ErCuSi (P63/mmc): calculated and measured properties

Volume. Calculations give 17.94 Å³/atom with r2SCAN and 18.2 Å³/atom with PBE. Measurements give 17.96 Å³/atom (diffraction).

Lattice constant c. Calculations give 7.375 Å with PBEsol. In the lab it is 7.299 Å (diffraction).

Lattice constant a. Calculations give 4.09 Å with PBEsol. Experiment gives 4.129 Å (diffraction).